[DFT-r2SCAN] Li3CaGa2 [C2/m]: incompressibility = 32 GPa
[DFT-r2SCAN] beta-Ga2O3: incompressibility = 182 GPa [measured: bulk modulus 182.6 GPa (single crystal, resonant ultrasound spectroscopy)]
[DFT-r2SCAN] SrPb3Hf3TeO13 [R3m, No. 160], treated as non-magnetic: incompressibility = 117 GPa
[DFT-r2SCAN] TiPd6Cu [P4/mmm, No. 123]: incompressibility = 186 GPa
[r²SCAN+rVV10] wurtz-stannite Cu2MgSiSe4: incompressibility = 68 GPa
[DFT-r2SCAN] Zn3MoN4 [Pmn21, No. 31]: incompressibility = 160 GPa
[DFT-r2SCAN] HfTi2C [Cmmm, No. 65]: incompressibility = 140 GPa
[r²SCAN+rVV10] chalcopyrite LiInS2, treated as non-magnetic: incompressibility = 42 GPa
[r²SCAN+U] sigma-Ni2P2O7: incompressibility = 137 GPa
[DFT-r2SCAN] Nb5C2 [C2/c, No. 15]: incompressibility = 221 GPa
[DFT-r2SCAN] In2CrS4 [Imma, No. 74]: incompressibility = 73 GPa
[DFT-r2SCAN] SrLaMnSbO6 [Pc, No. 7]: incompressibility = 144 GPa
[DFT-r2SCAN] marcasite-type CrSb2: incompressibility = 67 GPa [measured: CrSb2 (I4/mcm): bulk modulus 77 GPa (synchrotron powder XRD in a diamond anvil cell)]
[DFT-r2SCAN] Pm3Nb2N6 [I4/mmm, No. 139]: incompressibility = 177 GPa
[r²SCAN+rVV10] zinc-blende HgSe: incompressibility = 53 GPa [measured: bulk modulus 53.8 GPa]
[DFT-r2SCAN] Zn4TeSe3 [R3m, No. 160]: incompressibility = 60 GPa